Computed values

SrLaN4 (space group C2, #5) was studied in DFT (PBEsol) (remark: without LO-TO splitting), where its ω_max(Γ) equals 1469 1/cm.
CuGaAl (space group P4/nmm, #129) was studied in DFT (PBEsol) (remark: without LO-TO splitting), where its ω_max(Γ) equals 308 1/cm.
Within DFT (PBEsol), smithsonite (zinc carbonate) (space group R-3c, #167) (remark: without LO-TO splitting) is found to have an ω_max(Γ) of 1404 1/cm. Experiment gives it a highest zone-centre phonon of 1408 cm⁻¹ (powder, Raman).
ordered Mg0.25Cd0.25Hg0.5Se (space group I-42m, #121) ([100] axis strained uniaxially by +0.8%) was studied in r2SCAN meta-GGA (remark: without LO-TO splitting), where its ω_max(Γ) equals 274 1/cm.
BaSrMgMoO6 (space group F-43m) (at 15 GPa) was studied in r2SCAN meta-GGA (remark: without LO-TO splitting), where its ω_max(Γ) equals 888 1/cm.
Within DFT (PBEsol), Ga3Al3As2Sb4 (space group P3m1) (remark: without LO-TO splitting) is found to have an ω_max(Γ) of 348 1/cm.
MgPdO3 (space group R-3, #148) was studied in DFT (PBEsol) (remark: without LO-TO splitting), where its ω_max(Γ) equals 647 1/cm.
Within DFT (PBEsol), Au4Cr (space group I4/m) (remark: not the ground state; without LO-TO splitting) is found to have an ω_max(Γ) of 184 1/cm.
Z-phase TaCrN ((001) biaxial strain, ε = -1.5%) was studied in HSE06 hybrid DFT (remark: without LO-TO splitting), where its ω_max(Γ) equals 659 1/cm.
Within r2SCAN+D3(BJ), indium monosulfide (space group Pnnm, #58) (remark: without LO-TO splitting) is found to have an ω_max(Γ) of 338 1/cm. Measurements on it find a highest zone-centre phonon of 317.6 cm⁻¹ (single crystal, 300 K, Raman scattering).
Ca3BAsO3 (space group P63/mmc, #194) was studied in r2SCAN meta-GGA (remark: without LO-TO splitting), where its ω_max(Γ) equals 1299 1/cm.
ordered In0.5Al0.5Cl3 (space group C2, #5) was studied in PET-MAD-S 1.6+D3(BJ) (machine-learned potential) (remark: without LO-TO splitting), where its ω_max(Γ) equals 374 1/cm.